When tetragonal AuZr3 [P4/mmm] is calculated with HSE06 hybrid DFT, the calculated band-gap energy is 0.00 eV. Experimentally, AuZr3 (Pm-3n) has a band gap of 0 eV (a metal, no gap).
When monoclinic Sr3N2 (tristrontium dinitride) [C2/m] is calculated with r2SCAN meta-GGA, the calculated band-gap energy is 1.14 eV.